First-principles data

Experiment gives unstrained CdGa2Se4 (I-4) a highest zone-centre phonon of 257 cm⁻¹ (single crystal, room-temperature Raman).
Task: estimate the PET-OMAD-S+D3(BJ) (machine-learned potential) result for cadmium gallium selenide [P-42m] (on the lattice of ZnGa2Se4) (remark: without LO-TO splitting).
Answer: highest optical phonon frequency at Γ 276 cm-1